Simulation summary

PdNiSi (P3m1), +1.5% uniaxial deformation along [1-100]; SevenNet-l3i5 (machine-learned potential); atomic volume: 13 A^3/atom
AlN (F-43m), -0.75% uniaxial deformation along [111]; r2SCAN; atomic volume: 10 A^3/atom; vs experiment: unstrained AlN (P63mc): volume = 10.43 Å³/atom (diffraction)
FeB-type MnB (Pnma), +3% biaxial strain in the (001) plane; PBEsol; atomic volume: 8 A^3/atom; vs experiment: unstrained MnB (Pnma): volume = 8.59 Å³/atom (300 K, diffraction)
trigonal Te (P3221); LDA; atomic volume: 31 A^3/atom; vs experiment: volume = 33.99 Å³/atom (diffraction)
GeSi2 (C2/m), +1.2% uniaxial strain along [100]; MACE-MPA-0 (machine-learned potential); atomic volume: 21 A^3/atom
BP (P63mc), pressure: 10 GPa; r2SCAN+D4; atomic volume: 11 A^3/atom; vs experiment: BP (F-43m) at ambient pressure: volume = 11.77 Å³/atom (diffraction)
CoFe (Cmmm); PBEsol; atomic volume: 11 A^3/atom; vs experiment: CoFe (Pm-3m): volume = 11.66 Å³/atom (diffraction)
NbHf3Se2Te6 (P3m1); rev-vdW-DF2; atomic volume: 28 A^3/atom
BPS4 (I222), +2.4% isotropic strain within the (001) plane; rev-vdW-DF2; atomic volume: 22 A^3/atom; vs experiment: unstrained BPS4 (I222): volume = 22.15 Å³/atom (diffraction)
Mo6SnS8 (R-3), +0.8% biaxial strain in the (10-10) plane; SevenNet-0 (machine-learned potential); atomic volume: 19 A^3/atom; vs experiment: unstrained Mo6SnS8 (R-3): volume = 18.54 Å³/atom (diffraction)
NbP (I41md), +0.5% isotropic strain within the (001) plane; PBEsol; atomic volume: 16 A^3/atom
CdAu2Sn (F-43m); PET-OMat-S (machine-learned potential); atomic volume: 21 A^3/atom